Simulation summary

We ran DFT (PBEsol) on tetragonal FeCoNi (100) (I4mm) (thickness t = 6.1 Å) and found that its mean nearest-neighbor separation is 2.372 Å, its film thickness t from the outermost nuclear positions is 4.752 Å and its shortest interatomic distance d$_{min}$ is 2.321 Å.
When the (001) surface of rock-salt PbS (Fm-3m) (5.9 Å film) is calculated with DFT (PBE) (remark: doubtful: it includes the strain energy of another functional's geometry), the surface energy is 0.16 J/m².
We ran DFT (PBE) on a substitutional vanadium impurity at the chromium site in orthorhombic lanthanum chromium triantimonide (Pbcm) (V doping level: 25%) and found that its electronic density of states near the Fermi level (within about 0.4 eV) is 0.572 states/eV per atom, its spin polarization ratio near the Fermi energy is 20.00 %, its M$_{tot}$ per cell is 8.099 μB and its maximum spin magnetic moment on a single atom is 2.567 μB.
We ran GFN1-xTB (tight binding) on monoclinic Al$_{4}$AsP$_{3}$ (Pm) and found that its aggregate compressional wave velocity V$_{P}$ is 5.526 km/s, its transverse elastic wave velocity in the polycrystal is 3.101 km/s and its elastic-constant Debye temperature T$_{D}$ is 362.2 K.
When orthorhombic AlGa$_{2}$As$_{3}$ (Cmc2$_{1}$) is calculated with PET-MAD-S 1.6+D3(BJ) (machine-learned potential), the ΔH$_{f}$ is -0.48 eV per atom.
When monoclinic SnBiSbTe$_{4}$ (C2/m) is calculated with r2SCAN+rVV10, the ΔH$_{f}$ is -0.23 eV per atom.
We ran PBE+D3(BJ) on AlCl3 (C2/m) and found that its unit-cell edge length a is 5.935 Å, its b lattice parameter is 10.27 Å, its c-axis lattice parameter is 6.177 Å, its crystallographic density D$_{x}$ is 2.475 g cm⁻³, its mean nearest-neighbor separation is 2.329 Å and its ∠(a, c) of the conventional cell is 108.2 °. When it is measured, a = 5.914, b = 10.234, c = 6.148 Å (diffraction structure refinement, on the paper's own axes) and the density is 2.44 g/cm³ (D015).
We ran DFT (PBEsol) on the (001) surface of B33 ZrNi (Cmcm) (6.1 Å film) (remark: doubtful: it includes the strain energy of another functional's geometry) and found that its surface energy is 2.39 J/m².
When orthorhombic TiNbO$_{4}$ (010) (Cmmm) (thickness t = 10.1 Å) is calculated with DFT (PBE), the vacuum work function is 4.14 eV.
When monoclinic Zn$_{6}$SSe$_{5}$ (010) (Cm) (thickness t = 6.0 Å) is calculated with DFT (PBE), the mean nearest-neighbor separation is 2.395 Å, the film thickness t from the outermost nuclear positions is 4.315 Å and the shortest interatomic distance d$_{min}$ is 2.343 Å.
We ran rSCAN on rhombohedral cesium hexafluoroniobate (11$\bar{2}$0) (R$\bar{3}$) (thickness t = 12.0 Å) and found that its theoretical E$_{gap}$ is 5.95 eV.
We ran SevenNet-0 (machine-learned potential) on a sheet of ZrTiSnSe6 (Cm) (1 layer) (remark: doubtful: it includes the strain energy of another functional's geometry) and found that its ΔH$_{f}$ is -0.94 eV per atom.
When a substitutional arsenic impurity at the tin site (AsSn) (site 3 of 3) in rhombohedral SnSi$_{3}$ (R3) (substitution level 1/6) is calculated with DFT (PBE), the unit-cell edge length a is 7.006 Å, the c-axis lattice parameter is 19.83 Å, the mean dopant–neighbour distance over the 4 closest atoms is 2.561 Å and the volume change per atom is -1.425 %.
When a neutral Nb vacancy in AlB2-type NbB2 (P6/mmm) (24-atom cell, Nb-rich) is calculated with DFT (PBEsol), the ΔE$_{f}$ is 2.36 eV.
When a neutral vacant silicon site (VSi) (site 5 of 9) in monoclinic GeSi$_{9}$C$_{4}$ (Cm) (42-atom supercell) is calculated with DFT (r2SCAN), the maximum host-atom displacement is 0.455 Å.
When a neutral vacant oxygen site (VO) (site 1 of 2) in α-boron oxide (45-atom supercell) is calculated with HSE06@PBE, the theoretical widest gap in the density of states around E$_{F}$ is 6.234 eV and the theoretical gap between the highest occupied and lowest unoccupied levels is 6.234 eV. In the lab, undoped B2O3 (α, hexagonal, P3121) shows a band gap of 9.0 eV.